Simulation summary

TaK₂SbO₆ (space group Fm3̄m), Cl_O center, 1 of 24 replaced; SevenNet-l3i5 (machine-learned potential); substitutional energy 3.9 eV
(110) NiCo₂Fe surface (space group P4/mmm), t_film = 3.5 Å; DFT-PBEsol; work function Φ 4.8 eV
Bi₂O₂Te (space group I4/mmm); DFT-r2SCAN; volume per atom 20 Å^3/atom
Sb₂S₃ (space group C2/m), 2D sheet, layer count 2; DFT (LDA); electron affinity χ 5.1 eV
monteponite (CdO), (001) slab, t_film = 11.9 Å; DFT-r2SCAN (remark: doubtful: it includes the strain energy of another functional's geometry); surface formation energy 0.8 J m⁻²; vs lab value: CdO (Fm-3m): mean surface energy 0.5 J/m² (rough surface enthalpy from heat of dissolution of powder, heat of solution calorimetry)
(110) Ta surface (space group Im3̄m), t_film = 16.4 Å; PW91; work function Φ 4.8 eV; vs lab value: work function 4.8 eV (bcc, (110) face)
moganite (SiO2) (space group C2/c); HSE06@PBE; theoretical largest Eg near the Fermi energy 7.648 eV; theoretical electronic gap between occupied and empty levels 7.648 eV; vs lab value: SiO2 (phase not stated): band gap 9.0 eV (300 K)
HfSn2S5Se (space group Cm); DFT (LDA) (remark: doubtful: it includes the strain energy of another functional's geometry); ΔEf -0.9 eV per atom
Ga₄Al₄CaBa (space group Cmmm); rSCAN (remark: doubtful: it includes the strain energy of another functional's geometry); enthalpy of mixing ΔH_mix from the Cmmm end members BaCaAl₈ and BaCaGa₈ -45.18 meV atom⁻¹
ceria (CeO₂), La_Ce center, 25% La-doped; PBE+D3; theoretical largest Eg near the Fermi energy 1.774 eV; theoretical electronic gap between occupied and empty levels 0.000 eV; vs lab value: undoped CeO2 (Fm-3m): band gap 3.19 eV
InCuSTe (space group R3m), Pt_Cu center, 1 of 7 replaced; DFT-r2SCAN; DOS near EF (about ±0.4 eV) 0.284 states/eV per atom
(100) ordered In₀.₅Ga₀.₅N surface (space group Pmn2₁), t_film = 10.2 Å; DFT-PBE; electron affinity χ 4.7 eV
B₃N₂P (space group P3m1); DFT-PBE; ΔEf -0.5 eV per atom
9R Li (space group R-3m), neutral Li vacancy (site 2 of 2), 48-atom cell; DFT-PBEsol; DOS near EF (about ±0.4 eV) 0.465 states/eV per atom
YHo3N4 (space group Pm-3m); DFT-PBE; largest atomic spin magnetic moment 3.869 μB
(010) Zn₂Cd₂MgTe₅ surface (space group Imm2), t_film = 4.5 Å; DFT-r2SCAN; VBM depth below vacuum 5.6 eV
ordered WS₀.₇₅Te₁.₂₅ (space group Cm), Sb_Te center (site 2 of 5), 20% Sb-doped; optB88-vdW; theoretical largest Eg near the Fermi energy 0.341 eV; theoretical electronic gap between occupied and empty levels 0.000 eV
ZrHf₂SSe₅ (space group Cm), 2D sheet, layer count 2; HSE06@PBE; electron affinity χ 4.7 eV
ordered HfTe₀.₂₅S₁.₇₅, 2D sheet; DFT-PBEsol; hole effective mass (harmonic mean over directions) 0.214 m_0
(112̄0) NiPtRu₂ surface (space group P3m1), t_film = 6.7 Å; DFT (LDA) (remark: doubtful: it includes the strain energy of another functional's geometry); surface formation energy 3.4 J m⁻²
TaHfSe₄ (space group P2/m), 2D sheet, layer count 2; PBE+D3(BJ); cleavage energy Ecl 0.6 J m⁻²
NbTaLiNaO₆ (space group R3), Pb_Na center, 1 of 4 replaced; DFT-PBE (remark: doubtful); substitutional energy 3.1 eV
YSe (space group I4/mmm), V_Se× center, -2% biaxial (001) strain, 32-atom supercell, Y-rich conditions; DFT-PBEsol; defect formation enthalpy ΔHf -0.1 eV
(100) Ga₂InAs₃ surface (space group Imm2), t_film = 4.1 Å; DFT (LDA); VBM depth below vacuum 5.4 eV
ZrSi₂ (space group C2/c); DFT-PBEsol; DOS near EF (about ±0.4 eV) 0.247 states/eV per atom
NbTaN (space group P31m), O_N center (site 2 of 2), 1 of 9 replaced; DFT-r2SCAN; substitutional energy -0.5 eV
HfC, thin (001)-oriented layer, roughly 12 Å in thickness, outermost Hf sites occupied by Zr; DFT-r2SCAN; work function Φ 3.8 eV
Si₃GeSn₂ (space group Imm2); GLLB-SC; theoretical bandgap energy 0.4 eV
SnPbTe₂ (space group P4/mmm); DFT (LDA) (remark: doubtful: it includes the strain energy of another functional's geometry); ΔEf -0.3 eV per atom
PbCdSSe (space group R3m), Zn_Cd center, 1 of 7 replaced; SevenNet-0 (machine-learned potential); substitutional energy 0.2 eV
NiCo₅Ru (space group Cm); SevenNet-l3i5 (machine-learned potential); ΔEf 0.0 eV per atom
ordered In₀.₅Ga₀.₅S (space group P3m1); MACE-MPA-0+D3(BJ) (machine-learned potential); ΔEf -0.6 eV per atom